DFT results

- ZnSnO2 (#99): SCAN electron effective mass 0.53 electron masses
- TiPbSr2O6 (#225): DFT (PBEsol) volume 13 Å³ per atom
- Sn2GeSiO8 (C2/m): SevenNet-0 (machine-learned potential) bulk modulus 216 GPa
- AlFe3Si (#221): DFT-LDA (remark: doubtful) density of states within about 0.2 eV of the Fermi level 0.994 states/eV per atom, spin polarisation near the Fermi level -17.96 %
- Ni4Sn3Si (Pm), +1.5% biaxial strain in the (010) plane: MACE-MPA-0 (machine-learned potential) energy relative to the unstrained cell 0.943 meV/atom, mean in-plane stress, positive in tension 0.583 GPa
- AlFe2Mn (#139): DFT (PBE) largest spin moment on one atom 2.110 μB
- BaO2 (#225): rSCAN calculated band gap 0.0 eV
- NiPtGe2 (#26), (001) biaxial strain, ε = +3.6%: DFT (PBE) volume 16 Å³ per atom
- WPCl, isolated sheet: DFT (PBE) (remark: doubtful) ionization energy 6.3 eV
- PbZr4Hf3 (#25): r²SCAN+rVV10 density of states within about 0.2 eV of the Fermi level 0.875 states/eV per atom
- CsW3Cl9 (P-3), +1.6% biaxial strain in the (0001) plane: DFT (PBEsol) volume 27 Å³ per atom
- CeAlSn (I41md), -1.6% biaxial strain in the (001) plane: DFT (PBEsol) (remark: doubtful) density of states within about 0.2 eV of the Fermi level 2.476 states/eV per atom
- sillimanite (Al2SiO5): r2SCAN meta-GGA volume 10 Å³ per atom; vs measured: volume 10.35 Å³/atom (diffraction)
- B2NP (#187): rev-vdW-DF2 elastic constant C44 8.63 GPa, Poisson's ratio (Hill average) 0.293
- Hg5S2Se2Te (#160): DFT-LDA formation energy -0.2 eV per atom
- orthorhombic GeS: rVV10 bulk modulus 31 GPa; vs measured: bulk modulus 40.7 GPa (alpha-SnS type)